the Nb-Ni compound Nb₃Ni (space group Pm-3n, cubic) was studied in DFT (PBEsol), where its density of electronic states g(E) within roughly 0.4 eV on either side of the Fermi level equals 1.135 states/eV per atom.

Within DFT (PBEsol), the (100) surface of NbAsO5 (space group P4/n) (9.9 Å film) is found to have an electron affinity (EA) of 5.51 eV.

Within r2SCAN meta-GGA, Ni substituting for Sn in kesterite Cu2ZnSnSe4 (space group I-4) (1 in 5) is found to have a unit-cell parameter a of 5.655 Å, a lattice constant c of 11.31 Å, a doped-site bond distance d_avg, averaged over the 4 nearest neighbours of 2.355 Å and an atomic volume change ΔΩ/Ω_0 of -2.169 %.

Within r2SCAN meta-GGA, As substituting for Al in GdAlO3 perovskite (space group Pnma) (1 in 8) is found to have a computed energy separation between the highest filled and lowest empty states of 2.757 eV.

Within DFT (PBEsol), a (0001) film of Fe2Co2Ge (about 12 Å thick (on the ordered crystal's own axes)) is found to have a unit-cell parameter a of 3.953 Å, a mean NN distance of 2.368 Å and a vertical distance between the top and bottom atoms of 11.18 Å.

V(Ru)× in V-Ru compound V₂Ru (space group I4/mmm, tetragonal) (27-atom cell, Ru-rich) was studied in HSE06 hybrid DFT (remark: doubtful: it includes the strain energy of another functional's geometry), where its energy of formation equals 3.80 eV.

The (001) surface of Cr2AgS4 (space group C2/m) (10.5 Å film) was studied in HSE06 hybrid DFT, where its net spin moment equals 0.43 μ_B/atom.

Sb(Te) (site 1 of 3) in W₃NbS₅Te₃ (space group P3m1, trigonal) (1 in 12) was studied in rVV10 (remark: doubtful: the cell isn't fully relaxed), where its energy of substitution equals 1.02 eV.

VMn2Se3 (space group Pm) was studied in HSE06 hybrid DFT, where its computed max. energy gap near E_F equals 0.629 eV, its computed energy separation between the highest filled and lowest empty states equals 0.629 eV and its maximum site-projected spin moment equals 4.157 μB.

N(O) (site 3 of 4) in ordered Sn₀.₂₅Ge₀.₇₅O₂ (space group Pmmm, orthorhombic) (1 in 32) was studied in DFT (PBEsol), where its total spin magnetic moment of the cell equals 1 μB and its maximum site-projected spin moment equals 0.585 μB.

delafossite CuLaO₂ (space group R-3m, rhombohedral) was studied in HISS, where its computed max. energy gap near E_F equals 4.436 eV and its computed energy separation between the highest filled and lowest empty states equals 4.436 eV.

Within DFT (PBEsol), a (001)-oriented surface of cesium indium bromide (CsInBr₂) (space group C2/c, monoclinic) (16.7 Å film) is found to have a computed band gap of 2.21 eV.

A neutral Nb vacancy (site 2 of 2) in Nb6O (space group C2/m) (28-atom cell, Nb-rich) was studied in DFT (PBEsol), where its energy of formation equals 3.18 eV.

Within PET-MAD-S 1.6 (machine-learned potential), Y2InN (space group Cmcm) is found to have an atomic volume of 20.4 Å^3/atom.

SmRuGe (space group P4/nmm) was studied in DFT (PBEsol), where its atomic volume equals 20.3 Å^3/atom. When SmRuGe (Pnma) is measured, the volume is 19.11 Å³/atom (diffraction).

Nᵢ× in molybdenum cobalt silicide (MoCo₃Si₄) (space group R3, rhombohedral) (32-atom cell, from the pure elements) was studied in PET-OMAD-S (machine-learned potential), where its energy of formation equals 1.06 eV.

The (100) surface of Ba2ThAg2Se5 (space group C2/m) (6.3 Å film) was studied in r2SCAN+D3(BJ), where its surface energy σ equals 0.70 J m⁻².

the Ba-Ga compound BaGa₄ (space group I4/mmm, tetragonal) was studied in HSE06 hybrid DFT (remark: doubtful: it includes the strain energy of another functional's geometry), where its ΔH_f equals -0.48 eV/atom.

Br(Cl) (site 2 of 2) in potassium lanthanum indium chloride (KLaIn₂Cl₆) (space group R3, rhombohedral) (1 in 18) was studied in HSE06 hybrid DFT, where its computed max. energy gap near E_F equals 4.256 eV and its computed energy separation between the highest filled and lowest empty states equals 4.256 eV.

Within OFR2, Nb(Hf) (12-fold site) in hafnium vanadium arsenide (Hf₆VAs₂) (space group P31m, trigonal) (1 in 18) (remark: doubtful: it includes the strain energy of another functional's geometry) is found to have an energy of substitution of -0.04 eV.

Within HSE06 hybrid DFT, beta-zinc molybdate(110) (10.8 Å film) is found to have a surface energy σ of 0.43 J m⁻².

the Fe-Co-Ni compound FeCo₄Ni₃ (space group Pm, monoclinic) was studied in PBEsol+DMFT, where its largest long-lived d-shell local moment in the paramagnetic state equals 2.053 μB and its max. instantaneous d moment equals 2.496 μB.

Within SevenNet-0 (machine-learned potential), V(O)× (site 2 of 4) in BiCd₂AsO₆ (space group Cmc2₁, orthorhombic) (40-atom cell, from the pure elements) is found to have an energy of formation of 2.02 eV.

Sr2Y2O5 (space group C2/m) was studied in DFT (PBEsol), where its atomic volume equals 15.7 Å^3/atom.

Within vdW-DF-cx, As(Se) (site 1 of 3) in Sn₄ZrS₇Se₃ (space group P3m1, trigonal) (1 in 9) (remark: doubtful) is found to have a total spin magnetic moment of the cell of 0.005 μB and a maximum site-projected spin moment of 0.001 μB.

Ga₄N₂PAs (space group Cm, monoclinic) was studied in HSE06 hybrid DFT, where its computed band gap equals 0.00 eV.

Within DFT-LDA, V(N)× in SrBa₄B₃N₆ (space group Im-3m, cubic) (28-atom cell) is found to have a density of electronic states g(E) within roughly 0.4 eV on either side of the Fermi level of 0.433 states/eV per atom.

the Mg-In-Al-Sn compound MgIn₂AlSn₂ (space group Ibam, orthorhombic) was studied in vdW-DF3-opt1, where its computed band gap equals 0.00 eV.

Within OFR2, Al(Fe) in V-Fe compound V₃Fe (space group Pm-3n, cubic) (1 in 8) (remark: doubtful: it includes the strain energy of another functional's geometry) is found to have an energy of substitution of 0.02 eV.

Within DFT (PBEsol), Fe₆Mn₃SiGe₂ (space group Immm, orthorhombic) is found to have a mixing energy relative to MnFe₂Si and MnFe₂Ge in the Fm-3m structure of 0.063 meV atom⁻¹, a ν_VRH of 0.367, a longitudinal wave velocity of the polycrystalline aggregate of 6.370 km s⁻¹, an isotropic aggregate V_S of 2.923 km s⁻¹ and a Debye temperature Θ_D from the average sound velocity of 442.6 K.

Within HSE06 hybrid DFT, a (100)-oriented surface of calcium zinc platinum germanide (CaZnPtGe₂) (space group I-4m2, tetragonal) (8.3 Å film) is found to have a density of electronic states g(E) within roughly 0.2 eV on either side of the Fermi level of 0.296 states/eV per atom.

Within PBEsol+DMFT, the (110) surface of HfTiAg2 (space group P4mm) (4.7 Å film) is found to have a largest long-lived d-shell local moment in the paramagnetic state of 0.647 μB, a max. instantaneous d moment of 1.767 μB and a quasiparticle mass renormalization of 1.453.